Computed values

With r2SCAN+rVV10, we obtain for Sr₃AlO₄F [I4/mcm] a shear modulus G of 64 GPa and a modulus of elasticity in tension of 160 GPa.
With HSE06, we obtain for Ag₂MgSnS₄ [P4̄2m] a theoretical lowest direct bandgap of 1.60 eV and a theoretical SOC-corrected band gap of 1.58 eV.
Calculations on BeHgSi₂As₄ [I4̄] (temperature: 300) with HSE06 yield a phonon thermal conductivity along c at 300 K from Boltzmann transport calculations with the HSE06 hybrid functional of 9.27 W/(m·K).
Calculations on La2CuInSe5 [Pnma] with r2SCAN yield a theoretical lowest direct bandgap of 0.79 eV.
With HSE06, we obtain for Li2PtO2 [Immm] (element: Li) an average lithium binding energy of 3.67 eV, an average potential vs. Li metal for complete Li removal of 3.67 V, a relative volume increase over the lattice with all lithium extracted of 18.7 %, an energy above competing phases after complete Li removal of 572 meV/atom and a theoretical bandgap after full lithium extraction of 0.00 eV.
With HSE06, we obtain for Be2SiO4 [R-3] (temperature: 300) a lattice thermal conductivity along the most conductive direction at 300 K from the Boltzmann transport equation with HSE06 of 80.77 W/(m·K), an isotopically pure mean κ_L at 300 K (HSE06, BTE) of 61.49 W/(m·K), a HSE06-BTE ratio of four-phonon to total scattering for heat-conducting modes at T = 300 K of 2.7 %, a thermal-conductivity-weighted median phonon mean free path at 300 K from HSE06 BTE calculations of 170.0 nm, a 300 K lattice thermal conductivity (LTC) along a from the Peierls–Boltzmann equation using HSE06 of 51.09 W/(m·K) and a HSE06-BTE κ_l ∥ b at 300 K of 51.09 W/(m·K).
With HSE06, we obtain for C40 chromium disilicide a theoretical lowest direct bandgap of 1.62 eV, a crystallographic density D_x of 5.23 g cm⁻³ and a decomposition energy (negative if stable) of 42 meV/atom. In the lab, CrSi2 (P6222) shows a smallest direct gap of 0.67 eV (optical absorption) and a density of 4980 kg/m³ (hexagonal).
Calculations on Ba₃Er₄O₉ (101̄7) [R32] with r2SCAN yield an E_surf of 1.08 J m⁻².
Calculations on K₂HgSnSe₄ [I4̄2m] with r2SCAN yield a max. principal κ_L (300 K, BTE, r2SCAN) of 1.16 W/(m·K).
Calculations on Zr₆PdZn [I4/mmm] with linear response in PBEsol yield an electron-phonon coupling constant of 0.51.
With r2SCAN+rVV10, we obtain for Hf₃SiO₈ (110) [P4̄3m] an E_surf of 2.12 J m⁻².
Calculations on BaFeTeO₆ [C2] with Boltzmann equation in r2SCAN yield a r2SCAN BTE coherent share of κ_lat at 300 K of 3.53 % and a mode-averaged phonon linewidth normalized by frequency at 300 K with the r2SCAN meta-GGA of 1.8 %.
Calculations on Sc₄AsS₃ [I4/mmm] with anisotropic Eliashberg theory in r2SCAN yield a superconducting transition temperature from anisotropic Eliashberg theory with the r2SCAN functional of 2.0 K.
With r2SCAN+U, we obtain for Cu₂ZnO₄ (103) [I4₁/amd] an E_surf of 0.96 J m⁻².
With r2SCAN0, we obtain for palmierite-type Ba₃Nb₂O₈ [R3̄m] an atomic volume of 17.2 Å³/atom. When Ba3Nb2O8 (R-3m) is measured, the volume is 17.29 Å³/atom (diffraction).
Calculations on ZrOTe [P4/nmm] with strained cells' levels (r2SCAN, without spin-orbit coupling) yield a valence-band deformation potential of 5.3 eV.
Calculations on Fe₈Al₂Ge (201̄) [C2/m] with r2SCAN yield a work function φ of 4.57 eV.
Calculations on Li₂SnSeS₂ [Cmc2₁] with AMSET without the carriers' screening of phonons (r2SCAN's bands fitted to HSE06's, with spin-orbit coupling) yield an AMSET-calculated hole mobility μ_h at 600 K of 4 cm²/(V s), a maximum p-type power factor at 600 K from AMSET of 4.9 μW/(cm K²), a thermoelectric power from AMSET for 10¹⁹ holes/cm³ at 600 K of 468 μV K⁻¹, a ZT_max (p-type, T = 600 K, κ_ph assumed) of 0.25, a second-best-axis μ_p at 600 K computed with AMSET of 4 cm²/(V s) and a 1/τ_POP (holes, pure crystal, 600 K) of 285.4 per ps.
With r2SCAN+rVV10, we obtain for Bi₈Te₃ [R3̄m] a shear modulus G of 19 GPa and a modulus of elasticity in tension of 49 GPa.
With r2SCAN, we obtain for face-centered cubic strontium (331) an E_surf of 0.42 J m⁻².
With HSE06, we obtain for ordered MoTe₀.₅Se₁.₅ [P3m1] an electron complexity factor (HSE06) of 7.3, a HSE06 electron effective mass along the lightest direction of 0.51 m_0, a HSE06 electron effective mass along the heaviest direction of 1.01 m_0, a minimum same-k energy spacing from the lowest conduction band to the next near the conduction band minimum in HSE06 of 0.46 eV, an assured electron Fermi-surface complexity factor N_v*K* at the HSE06 level of 3 and an assured HSE06 electron DOS effective mass of 1.39 m_0.
With r2SCAN, we obtain for LaTaN₃ (012) [P2₁/c] an E_surf of 1.30 J m⁻².
Calculations on GaGeO2 [R3m] with anisotropic Eliashberg theory in r2SCAN yield a r2SCAN superconducting critical temperature from the anisotropic Eliashberg equations with any spin–orbit coupling (SOC) correction applied of 5.9 K.
Calculations on Tl₂Ru₂O₇ pyrochlore (gap: own, wavelength: 365, period: 100, width: 30, height: 150) with r2SCAN with the gap of VASP's r2SCAN, with independent particles yield a thin-film refractive index (n) at λ = 365 nm of 2.45 and a film k at 365 nm of 1.79.
With perturbation theory (r2SCAN), we obtain for ordered Cd₀.₂Zn₀.₈Se [I4̄] (temperature: 900, bands: hse06, carriers: electrons, doping: 19) an electronic contribution to the dielectric constant as entered in AMSET of 6.4.
Calculations on zinc-blende Ge₀.₅Si₀.₅ with harmonic phonons in HSE06 (as a correction to r2SCAN's) yield an average vibrational frequency calculated with the HSE06 hybrid functional of 267 cm^-1, a HSE06 zero-point energy of 49.7 meV/atom, a HSE06 frequency of the lowest cell-doubling zone-boundary mode (imaginary modes shown as negative) of 84 cm^-1, a highest HSE06 phonon frequency of 422 cm^-1, a HSE06-calculated single-axis √⟨u²⟩ of Ge at T = 0 K of 0.0397 angstrom and a Ge mean force constant ⟨F⟩ from HSE06 of 207 N/m.
With r2SCAN, we obtain for CaBeSe₂ [I4̄2d] an atomic volume of 22.1 Å³/atom.
With r2SCAN, we obtain for orthorhombic distrontium silicide (100) [Pnma] an E_surf of 0.63 J m⁻².
With Meep, on r2SCAN, we obtain for TiS₅ [Cmcm] a wire-grid polarizer extinction ratio at 365 nm of 18.8 dB and a pass-axis transmittance of the wire grid at 365 nm of 67 %.
With r2SCAN, we obtain for LiMg₆Rh₂ [P4₂/mnm] a shear modulus G of 26 GPa and a modulus of elasticity in tension of 70 GPa.
Calculations on TlPrTe₂ [R3̄m] with r2SCAN yield an atomic volume of 37.3 Å³/atom.
With r2SCAN, we obtain for Ti₆RhGa₅ [Immm] a bulk modulus B of 132 GPa.